Simulation summary

* ordered SnS0.5Se0.5 in R-3m: DFT-PBE atomic volume 26 Å³/atom
* CsSnIBr2 in P4/mmm: PET-MAD-S 1.6 (machine-learned potential) atomic volume 42 Å³/atom
* ordered Zr0.2Ti0.8N in Immm, at a pressure of 6 GPa: PET-MAD-S 1.6 (machine-learned potential) atomic volume 10 Å³/atom
* LaAs2FeO6 in R3m: DFT-PBEsol atomic volume 17 Å³/atom
* Ni7Au6Ge2 in Fd-3m: DFT-PBE atomic volume 15 Å³/atom
* hafnium nitride iodide (HfNI) in R-3m: optB88-vdW atomic volume 21 Å³/atom
* Ba2FeSnO6 in P4/mmm: DFT-PBEsol atomic volume 13 Å³/atom
* A-type Y2O3 in P-3m1, +2% biaxial strain in the (11-20) plane: MS2 atomic volume 14 Å³/atom; vs lab value: unstrained Y2O3 (Ia-3): volume 15.07 Å³/atom (298 K, diffraction)
* GaAlO3 in Pm-3m: DFT-PBEsol atomic volume 10 Å³/atom
* calcium iridate (CaIrO3) in Cmcm: SevenNet-0 (machine-learned potential) atomic volume 12 Å³/atom; vs lab value: volume 11.29 Å³/atom (2 K, diffraction)
* GaVC2 in P3m1, uniaxial strain ∥ [0001]: -0.75%: MACE-MPA-0+D3(BJ) (machine-learned potential) atomic volume 12 Å³/atom
* Sn7ZnO8 in Pmm2: PBE+D3(BJ) atomic volume 17 Å³/atom
* TiTa6 in R-3: PET-OMat-S (machine-learned potential) atomic volume 18 Å³/atom
* wolfram (W) in P63/mmc: DFT-PBE atomic volume 17 Å³/atom; vs lab value: W (Im-3m): volume 15.85 Å³/atom (diffraction)
* CsInS2 in I4/mcm: DFT-r2SCAN atomic volume 31 Å³/atom
* NbZr3N4 in Cmmm: PET-OMAD-S (machine-learned potential) atomic volume 11 Å³/atom
* In2GaSb2As in Imm2: DFT-PBE atomic volume 32 Å³/atom
* PdAgCu2 in P4/mmm, biaxial ε∥ = +0.75%, (001) plane: EAM (force field) atomic volume 14 Å³/atom
* Ru3AuAlB7 in Pm: DFT-PBEsol atomic volume 10 Å³/atom
* ScGaN2 in C2/m, +1% biaxial strain in the (001) plane: DFT (LDA) atomic volume 10 Å³/atom
* gallium(III) antimonide-I: TPSS atomic volume 29 Å³/atom
* AuCuCl2 in P3m1: PET-OMat-S (machine-learned potential) atomic volume 22 Å³/atom
* Co2PtNi in C2/m: EAM (force field) atomic volume 12 Å³/atom
* Au3InSn4 in P-3m1: DFT-PBEsol atomic volume 24 Å³/atom